DFT results

| Formula | Symmetry | Case | Functional | Remark | Result | experiment |
|---|---|---|---|---|---|---|
| ordered Mg₀.₅Zn₀.₅O | P3m1 | - | PBEsol+U | - | computed minimum direct band gap 2.175 eV | Mg0.5Zn0.5O (alloy, P63mc): band gap 4.5 eV (film) |
| Ba1 Pb1 S2 | R-3m | uniaxially strained by -3% along [11-20] | HSE06 | - | computed band gap E_g 2.5 eV | - |
| defect chalcopyrite ZnGa₂S₄ | - | uniaxially strained by -0.5% along [100] | r²SCAN | - | electron effective mass 0.25 m_e | - |
| Ga1 Ge2 Sb1 Te5 | P3m1 | - | LDA | - | formation enthalpy -0.1 eV atom⁻¹ | - |
| Cd1 Sc1 Si1 | P-6m2 | - | r²SCAN | - | formation enthalpy -0.3 eV atom⁻¹ | - |
| S3 Se1 Te1 Zn5 | C222₁ | - | PBE0 | doubtful: it includes the strain energy of another functional's geometry | energy per atom referenced to the Imm2 atomic arrangement -1.932 meV per atom | - |
| ordered Ta₀.₅Nb₀.₅N | P-6 | - | PBEsol | - | formation enthalpy -1.4 eV atom⁻¹ | - |
| Fe7Co6Ni | P2/m | +0.5% biaxial strain in the (001) plane | PBE | - | cell volume per atom 12 Å^3/atom | - |
| ordered Sn₀.₂Si₀.₈C | I-4m2 | +0.75% (100) biaxial strain | PBE | - | computed band gap E_g 1.1 eV | - |
| B2 Fe2 Na2 O7 | P-31c | - | PBE+U | - | a 5.029 Å; lattice parameter c 15.62 Å | - |
| cubic perovskite CsCdF3 | Pm-3m | +2% uniaxial strain along [110], other dimensions held | PBEsol | - | average nearest-neighbor distance 2.430 Å; shortest Cs–X distance (X in the first shell) 3.162 Å; longest Cs bond length in the first coordination shell 3.225 Å | - |
| PbSnAsF | Amm2 | - | LDA | - | cell volume per atom 22 Å^3/atom | - |
| Al2 S3 | R-3c | (0001) biaxial strain, ε_∥ = +3%, ε_⊥ = 0 | HSE06@PBE | - | computed band gap E_g 3.3 eV | unstrained Al2 S3 (P61): band gap 4.1 eV |
| ScAlN2 | Imma | - | PBEsol | - | formation enthalpy -1.6 eV atom⁻¹ | - |
| K4 Ni1 O5 Sb1 | Cm | - | PBE+U | - | formation enthalpy -1.5 eV atom⁻¹ | - |
| Ga1 Pb1 Pd5 | R3m | - | PBEsol | - | formation enthalpy -0.3 eV atom⁻¹ | - |
| B2 MgLa | - | - | AM05 | without LO-TO splitting | maximum zone-center phonon frequency (no LO-TO splitting) 204 cm^-1 | - |
| spinel CdIn₂Se₄ | - | - | PBE | - | B_0 51 GPa | - |
| Ir2 Ni1 Pt1 Si4 | Amm2 | - | PET-OMat-S (machine-learned potential) | - | cell volume per atom 14 Å^3/atom | - |
| Au2 In1 Sb1 | P2₁/m | - | r²SCAN | doubtful | DOS within ~0.2 eV of E_F 0.437 states/eV per atom | - |
| TiWCo6 | P4/mmm | - | TPSS | - | DOS within ~0.2 eV of E_F 0.819 states/eV per atom | - |
| V | Im-3m | - | PBE | - | DOS within ~0.2 eV of E_F 1.788 states/eV per atom; mean carrier speed at the Fermi energy 3.909 10⁵ m/s; G_VRH 34.97 GPa; Young's modulus E in the Hill approximation 98.62 GPa; single-crystal elastic constant C11 267.8 GPa; single-crystal elastic constant C12 140.5 GPa | shear modulus 46.7 GPa (A2), Young's modulus 127 GPa, C11 230.98 GPa (bcc, single crystal, 300 K), C12 119 GPa (single crystal, 300 K) |
| Bi2 S3 Sb1 | P-3m1 | under 1 GPa | r²SCAN | doubtful | density of states at the Fermi energy 0.483 states/eV per atom | - |
| Fe1 Ni1 | Fd-3m | - | r²SCAN | - | net spin moment 1.8 μB per atom | Fe0.5Ni0.5 (alloy, Fm-3m): saturation moment per atom 1.65 μB (magnetisation) |
| AlB2-type HfB₂ | P6/mmm | - | PW91 | - | DOS within ~0.2 eV of E_F 0.102 states/eV per atom | - |
| Au2CuInSn | P3m1 | - | r²SCAN | - | formation enthalpy -0.1 eV atom⁻¹ | - |
| Al2 Bi1 O6 Sc1 | R3 | (0001) biaxial strain, ε_∥ = +3%, ε_⊥ = 0 | r²SCAN | - | hole effective mass (harmonic mean over directions) 1.788 m_e; E_strain 27.26 meV per atom; average in-plane stress (σ_xx + σ_yy)/2 (tensile > 0) 13.57 GPa | - |
| MgCdGe2P4 | I-4 | +2.4% biaxial strain in the (001) plane, other dimensions held | PBEsol | - | average nearest-neighbor distance 2.418 Å; shortest Mg–X distance (X in the first shell) 2.574 Å; longest Mg bond length in the first coordination shell 2.574 Å | - |
| Mo2 Se8 Ta1 W1 | Cm | uniaxially strained by +2.25% along [010] | PBE+D3(BJ) | - | a 25.81 Å; cell length b 3.392 Å; lattice parameter c 5.725 Å; density 8.075 g/cm3; average nearest-neighbor distance 2.540 Å; shortest Ta–X distance (X in the first shell) 2.565 Å | - |
| C1 Hf2 N2 Zr1 | I4mm | - | MACE-MPA-0 (machine-learned potential) | - | cell volume per atom 12 Å^3/atom | - |
| gamma-Ge3N4 | Fd-3m | +2% biaxial strain in the (111) plane, other dimensions held | PET-OMat-S (machine-learned potential) | - | E_strain 13.29 meV per atom; average in-plane stress (σ_xx + σ_yy)/2 (tensile > 0) 9.872 GPa | - |
| HfIr3 | Pm-3m | - | PET-OMat-S (machine-learned potential) | without LO-TO splitting | maximum zone-center phonon frequency (no LO-TO splitting) 170 cm^-1 | - |